Calculated properties

## CsRb2NbSe3Te (Cm), +1% uniaxial strain along [010]
PBEsol results
average volume per atom: 38 Å^3/atom

## hexagonal AuCuGa2O4 (P-6m2, #187)
PBEsol+U results
average volume per atom: 11 Å^3/atom

## monoclinic InGa4Sb2P3 (Cm, #8)
PET-MAD-S 1.6+D3(BJ) (machine-learned potential) results
average volume per atom: 24 Å^3/atom

## half-Heusler NbIrSn
MACE-MPA-0 (machine-learned potential) results
average volume per atom: 20 Å^3/atom

## orthorhombic NbMo4Si (Amm2, #38), +2% uniaxial strain along [001]
PET-OMat-S (machine-learned potential) results
average volume per atom: 16 Å^3/atom

## monoclinic Fr2Rb3KH6 (Cm, #8)
r2SCAN results
average volume per atom: 29 Å^3/atom

## tetragonal Ge2Si (I-4m2, #119)
LDA results
average volume per atom: 22 Å^3/atom

## hexagonal MoAs (molybdenum monoarsenide) (P-6m2, #187)
PBEsol results
average volume per atom: 16 Å^3/atom

## RbZnScBr6 (P312)
PET-OMAD-S (machine-learned potential) results
average volume per atom: 34 Å^3/atom

## cubic Fe3Se4 (triiron tetraselenide) (Fd-3m, #227)
r2SCAN results
remark: not the ground state; doubtful
average volume per atom: 20 Å^3/atom
measured: Fe3Se4 (C2/m): volume = 17.70 Å³/atom (diffraction)

## Cu2AlGaTe4 (I-4)
r²SCAN-L results
average volume per atom: 27 Å^3/atom

## cubic Sr2AuBi (Fm-3m, #225)
SOGGA results
average volume per atom: 30 Å^3/atom

## In2Ga2PAs3 (P3m1)
PET-OMAD-S (machine-learned potential) results
average volume per atom: 25 Å^3/atom

## monoclinic TaNbAsP (Cm, #8)
LDA results
average volume per atom: 16 Å^3/atom

## delafossite PtCoO2, at 15 GPa
LDA results
average volume per atom: 9 Å^3/atom

## orthorhombic HfO2 (hafnium oxide) (Pca21, #29), +1% biaxial strain in the (100) plane
PBEsol results
average volume per atom: 11 Å^3/atom
measured: unstrained HfO2 (P21/c): volume = 11.53 Å³/atom (diffraction)